Experimentally, unstrained MnCO3 (R-3c) has a volume of 10.29 Å³/atom (295 K, diffraction).
Task: estimate the PBE result for calcite-type manganous carbonate (-0.5% biaxial strain parallel to (10-10)).
Answer: volume 10.5 Å³ per atom

Q: What does PBEsol give for Ru2CuNi [Pmmm] (+3% biaxial strain in the (001) plane)?
A: The volume is 12.5 Å³ per atom.